First-principles data

Experimentally, MgTe (P63mc) has a volume of 33.00 Å³/atom (diffraction). Calculations on wurtzite MgTe with r2SCAN+D3(BJ) yield a volume of 33.1 Å^3/atom.
With r2SCAN, we obtain for YbH₄As₂ in No. 141 a volume of 17.4 Å^3/atom.
Calculations on hexagonal SrNiO₃ with PET-OMat-S (machine-learned potential) yield a volume of 12.2 Å^3/atom.
With HSE06, we obtain for TiCoAgAl in No. 119 a volume of 14.3 Å^3/atom.
With MS1, we obtain for Zr₂BC in No. 63 a volume of 13.5 Å^3/atom.
Calculations on HfPdNi₂Si₄ in No. 6 with SevenNet-l3i5 (machine-learned potential) yield a volume of 14.0 Å^3/atom.
With HSE06+D3, we obtain for WSeS in No. 12 (C2/m chemical order, 65% hetero-pairs) a volume of 19.2 Å^3/atom.
With r2SCAN, we obtain for K₂PtI₃Br in No. 38 a volume of 40.1 Å^3/atom.
With r2SCAN+D3(BJ)-ATM, we obtain for HfPdCu in No. 107 a volume of 15.8 Å^3/atom.
With PBEsol, we obtain for Pb2Si5C4Ge3 in R3m (at 1 GPa) a volume of 16.4 Å^3/atom.
Calculations on MgNbPt₂ in No. 123 with PBEsol yield a volume of 15.6 Å^3/atom.
With r2SCAN, we obtain for LaRu₃Ni₂ in No. 191 a volume of 16.0 Å^3/atom.